How well do first-principles methods describe A15 Cr3Pt (Pm-3n)?

### Volume
| source | value | notes |
|---|---|---|
| optB86b-vdW | 12.45 Å³/atom | calculated |
| HSEsol | 11.93 Å³/atom | calculated |
| optPBE-vdW | 12.8 Å³/atom | calculated |
| PET-OMat-S (machine-learned potential) | 13.48 Å³/atom | calculated |
| PBEsol | 12.3 Å³/atom | calculated |
| MACE-MPA-0 (machine-learned potential) | 12.99 Å³/atom | calculated |
| PET-MAD-S 1.6 (machine-learned potential) | 12.53 Å³/atom | calculated |
| HSE06 | 12.19 Å³/atom | calculated |
| SevenNet-0 (machine-learned potential) | 12.76 Å³/atom | calculated |
| PET-OMAD-S (machine-learned potential) | 12.28 Å³/atom | calculated |
| r2SCAN+SOC | 12.45 Å³/atom | calculated |
| LDA | 12.02 Å³/atom | calculated |
| r2SCAN-L | 12.51 Å³/atom | calculated |
| r2SCAN | 12.4 Å³/atom | calculated |
| experiment | 13.08 Å³/atom | diffraction |
| experiment | 13.03 Å³/atom | diffraction |

### Lattice constant a
| source | value | notes |
|---|---|---|
| r2SCAN | 4.636 Å | calculated |
| PBEsol | 4.614 Å | calculated |
| experiment | 4.712 Å | diffraction |
| experiment | 4.706 Å | A15 |